DFT (PBE) run on MoReS3Se (P3m1) finished: net magnetic moment μ = 0.09 μB/atom
DFT (r2SCAN) run on Fe4Ni (R-3m) finished: net magnetic moment μ = 2.43 μB/atom [lab value: Fe0.8Ni0.2 (alloy): saturation moment per atom = 2.22 μB]
DFT (PBE) run on AsBiNi5 (Fd-3m) finished: net magnetic moment μ = 0.00 μB/atom
DFT (PBE) run on B1 NdS, +2% biaxial strain in the (001) plane finished: net magnetic moment μ = 1.85 μB/atom
DFT (PBE) run on C4CrTaTi2 (Cmmm), +1% uniaxial strain along [001] finished: net magnetic moment μ = 0.00 μB/atom
DFT (PBEsol) run on FePd (R-3m) (remark: not the ground state) finished: net magnetic moment μ = 0.00 μB/atom [lab value: Fe0.5Pd0.5 (alloy, Fm-3m): saturation moment per atom = 1.586 μB]
LDA (VWN) run on MnPtPd2Fe4 (Pmmm) finished: net magnetic moment μ = 1.95 μB/atom
PBE+D3(BJ) run on S4SbV (P63/mmc), spins alternating (0001) planes finished: net magnetic moment μ = 0.00 μB/atom
DFT (LDA) run on FMoSb (P-6m2) finished: net magnetic moment μ = 0.33 μB/atom
DFT (PBEsol) run on CdMn4S5 (R-3m), +0.75% biaxial strain in the (0001) plane finished: net magnetic moment μ = 1.70 μB/atom
DFT (PBE) run on FeNiPt2 (Cmmm), -1% biaxial strain in the (001) plane finished: net magnetic moment μ = 0.00 μB/atom
SCAN run on HfV3O8 (Pm) finished: net magnetic moment μ = 0.25 μB/atom
DFT (PBE) run on AsCoCr (P-62m) (remark: not the ground state) finished: net magnetic moment μ = 1.05 μB/atom
DFT (PBEsol) run on MnFeCo2Ni4 (Pmm2), +0.5% uniaxial strain along [001] finished: net magnetic moment μ = 1.30 μB/atom
DFT (PBEsol) run on CoAl (Cm), +1% biaxial strain in the (010) plane finished: net magnetic moment μ = 0.15 μB/atom
revPBE run on AlMnNi (P63/mmc), -1% uniaxial strain along [1-100] finished: net magnetic moment μ = 1.08 μB/atom
DFT (LDA) run on FeLaO3 (Imma) finished: net magnetic moment μ = 0.51 μB/atom [lab value: FeLaO3 (orthorhombic perovskite, Pnma): saturation moment per atom = 0.0088 μB (single crystal, in a saturating field, weak ferromagnetic moment of canted antiferromagnet)]
DFT (r2SCAN) run on CoFe4Pt5 (P4/mmm) finished: net magnetic moment μ = 1.62 μB/atom
DFT (PBE) run on ilmenite FeO3Ti (R-3), +6.75% shear strain between [1-100] and [0001] finished: net magnetic moment μ = 0.80 μB/atom
DFT (PBEsol) run on FeNi3Pd3V (P-4m2) finished: net magnetic moment μ = 0.65 μB/atom
DFT (r2SCAN) run on CFe4 (Pm-3m), on the lattice of Fe4N finished: net magnetic moment μ = 2.12 μB/atom
WC run on Fe3Sn (P63/mmc) finished: net magnetic moment μ = 1.64 μB/atom [lab value: net moment = 1.7 μB/atom (at 2 K, by SQUID magnetometry, on a single crystal)]
optB88-vdW run on NbS8VW2 (Pmm2) finished: net magnetic moment μ = 0.04 μB/atom
LAK run on CN3Ru3Ti (P3m1), on the lattice of TiMo3CN3 finished: net magnetic moment μ = 0.14 μB/atom